Calculated properties

When Cu$_{3}$SbTe$_{4}$ (I$\bar{4}$2m) is calculated with HSE06, the density of states within about 0.4 eV of the Fermi level is 0.187 states/eV per atom.
When NiPt (C2/m) is calculated with HSE06, the density of states within about 0.4 eV of the Fermi level is 0.301 states/eV per atom, the spin polarisation near the Fermi level is -20.06 % and the largest spin moment on one atom is 1.263 μB. In the lab, Ni0.5Pt0.5 (alloy, Fm-3m) shows an ordered moment of 0.28 μB (for Ni, magnetic diffuse neutron scattering).